## RaSr3S4 in Cmmm, Lu_Sr center (site 1 of 2), substituted fraction x = 1/12
r²SCAN results
unit cell dimension a: 8.717 Å
lattice parameter b: 12.29 Å
cell length c: 4.319 Å
doped-site bond distance d_avg, averaged over the 6 nearest neighbours: 2.776 Å
ΔV/V (per-atom volumes): -2.863 %

## Sc3Cu2Zn in P-3m1
r²SCAN results
unit cell dimension a: 4.623 Å
cell length c: 11.32 Å

## Be4CdTe5 in I-4m2
HSE06 results
unit cell dimension a: 4.075 Å
cell length c: 29.63 Å
mass density: 5.309 g/cm3
mean nearest-neighbor separation: 2.488 Å
shortest interatomic contact: 2.446 Å

## Ge5Si7 in Pmm2
r²SCAN results
unit cell dimension a: 3.909 Å
lattice parameter b: 3.914 Å
cell length c: 16.57 Å

## chalcopyrite AgGaS2 in I-42d, Pt substituting for Ag, 12.5% Pt
r²SCAN results
unit cell dimension a: 5.751 Å
cell length c: 10.27 Å
doped-site bond distance d_avg, averaged over the 4 nearest neighbours: 2.411 Å
ΔV/V (per-atom volumes): -1.187 %

## HfTa2Cr8Al in P3m1, Nb substituting for Ta (next to 12 Cr, 3 Hf and 1 Ta), 1 in 6
r²SCAN results
unit cell dimension a: 4.866 Å
cell length c: 7.984 Å
doped-site bond distance d_avg, averaged over the 16 nearest neighbours: 2.904 Å
ΔV/V (per-atom volumes): 0.075 %

## Sc2InN3 in C2/c
r²SCAN results
unit cell dimension a: 5.568 Å
lattice parameter b: 9.658 Å
cell length c: 5.592 Å

## WMnPd14 in P4/mmm
r²SCAN results
unit cell dimension a: 5.538 Å
cell length c: 7.764 Å

## pyrite-type stannic oxide, Na_Sn center, substituted fraction x = 1/8
r²SCAN results
unit cell dimension a: 5.151 Å
doped-site bond distance d_avg, averaged over the 6 nearest neighbours: 2.267 Å
ΔV/V (per-atom volumes): 2.482 %

## FeAl2 in Fd-3m
PBEsol results
unit cell dimension a: 10.81 Å

## wurtzite-derived magnesium germanium nitride, Bi_Mg center, x_Bi = 25%
r²SCAN results
unit cell dimension a: 5.623 Å
lattice parameter b: 6.803 Å
cell length c: 5.320 Å
doped-site bond distance d_avg, averaged over the 4 nearest neighbours: 2.434 Å
ΔV/V (per-atom volumes): 8.345 %

## HfTaC2 in R-3m, Zr_Ta center, substituted fraction x = 1/7
r²SCAN results
unit cell dimension a: 3.221 Å
cell length c: 15.83 Å
doped-site bond distance d_avg, averaged over the 6 nearest neighbours: 2.302 Å
ΔV/V (per-atom volumes): 1.145 %

## Ge8SSe6Te in Pm, Sb_Ge center (site 1 of 8), substituted fraction x = 1/16
r²SCAN+rVV10 results
unit cell dimension a: 9.095 Å
lattice parameter b: 3.812 Å
cell length c: 11.08 Å
doped-site bond distance d_avg, averaged over the 3 nearest neighbours: 2.795 Å
ΔV/V (per-atom volumes): 0.370 %

## In6NP3As2 in Cm, Ga substituting for In (site 4 of 6), 16.7% Ga
PBEsol results
unit cell dimension a: 14.94 Å
lattice parameter b: 4.206 Å
cell length c: 9.740 Å
doped-site bond distance d_avg, averaged over the 4 nearest neighbours: 2.502 Å
ΔV/V (per-atom volumes): 0.529 %

## Cu2HgSnS4 in I-42m, Ni substituting for Hg, 1 in 4
r²SCAN results
unit cell dimension a: 5.536 Å
cell length c: 10.82 Å
doped-site bond distance d_avg, averaged over the 4 nearest neighbours: 2.272 Å
ΔV/V (per-atom volumes): -2.837 %

## cobalt pyrovanadate in C2/m
HSE06 results
unit cell dimension a: 6.471 Å
lattice parameter b: 8.526 Å
cell length c: 4.935 Å
mass density: 4.152 g/cm3
mean nearest-neighbor separation: 1.766 Å
β (conventional cell): 103.0 °

## Ba3SiCl2 in Immm
r²SCAN results
unit cell dimension a: 4.801 Å
lattice parameter b: 6.569 Å
cell length c: 13.89 Å

## AuSb2F12 in P-1
rVV10 results
unit cell dimension a: 5.144 Å
lattice parameter b: 5.438 Å
cell length c: 8.746 Å
experiment: a = 5.3, b = 5.438, c = 8.768 Å (on the paper's own axes)

## Nb3Au2 in I4/mmm, Y_Au center, substituted fraction x = 1/10
r²SCAN results
unit cell dimension a: 3.408 Å
cell length c: 15.58 Å
doped-site bond distance d_avg, averaged over the 14 nearest neighbours: 3.124 Å
ΔV/V (per-atom volumes): 2.227 %

## 1T-zirconium ditelluride in P-3m1, Ag_Zr center, substituted fraction x = 1/9
rVV10 results
unit cell dimension a: 4.031 Å
cell length c: 6.675 Å
doped-site bond distance d_avg, averaged over the 6 nearest neighbours: 2.974 Å
ΔV/V (per-atom volumes): -0.240 %

## SrMgCu2Ga2 in P-3m1
r²SCAN results
unit cell dimension a: 4.284 Å
cell length c: 7.362 Å
mass density: 5.372 g/cm3
mean nearest-neighbor separation: 2.671 Å
shortest interatomic contact: 2.483 Å

## Li4SrBi2 in R-3m
PBEsol results
unit cell dimension a: 4.773 Å
cell length c: 25.37 Å
mass density: 5.308 g/cm3
mean nearest-neighbor separation: 2.900 Å
shortest interatomic contact: 2.776 Å

## Ti3S5Te in P3m1, P_Te center, substituted fraction x = 1/4
r²SCAN+D3(BJ) results
unit cell dimension a: 3.430 Å
cell length c: 17.72 Å
doped-site bond distance d_avg, averaged over the 3 nearest neighbours: 2.438 Å
ΔV/V (per-atom volumes): -1.290 %

## KBa3Ru2O9 in P-3m1
r²SCAN results
remark: not the ground state
unit cell dimension a: 5.803 Å
cell length c: 7.934 Å

## MoSi2-type Ti2Pd in I4/mmm, Mo substituting for Pd, 1 in 9
r²SCAN results
unit cell dimension a: 3.100 Å
cell length c: 9.925 Å
doped-site bond distance d_avg, averaged over the 8 nearest neighbours: 2.703 Å
ΔV/V (per-atom volumes): -0.169 %

## Rb2Li2STe in P4mm
PBEsol results
unit cell dimension a: 4.624 Å
cell length c: 7.608 Å
mass density: 3.516 g/cm3
mean nearest-neighbor separation: 2.912 Å
average distance between S and its 4 nearest neighbours: 2.627 Å

## Sc2PbHfO6 in R3
HSE06 results
unit cell dimension a: 5.546 Å
cell length c: 14.66 Å

## Ti2W2AlC3 in P-6m2, N_C center (next to 6 Ti), x_N = 16.7%
r²SCAN results
unit cell dimension a: 3.042 Å
cell length c: 23.62 Å
doped-site bond distance d_avg, averaged over the 6 nearest neighbours: 2.112 Å
ΔV/V (per-atom volumes): -0.707 %

## Rh4PtGa5 in P4/mmm
r²SCAN results
unit cell dimension a: 2.924 Å
cell length c: 16.16 Å

## IrGe4 in P3_121, Lu_Ir center, substituted fraction x = 1/6
r²SCAN results
unit cell dimension a: 6.242 Å
cell length c: 8.099 Å
doped-site bond distance d_avg, averaged over the 8 nearest neighbours: 2.883 Å
ΔV/V (per-atom volumes): 3.757 %

## Sr2LuBiO6 in P2_1/c
HSE06 results
unit cell dimension a: 5.846 Å
lattice parameter b: 5.944 Å
cell length c: 10.16 Å
mass density: 7.529 g/cm3
mean nearest-neighbor separation: 2.184 Å
β (conventional cell): 125.0 °

## Cs3LaI6 in P4_2/m, Rb_Cs center (next to 2 Cs and 8 I), substituted fraction x = 1/12
HSE06 results
unit cell dimension a: 10.77 Å
cell length c: 8.912 Å
doped-site bond distance d_avg, averaged over the 10 nearest neighbours: 4.028 Å
ΔV/V (per-atom volumes): -0.441 %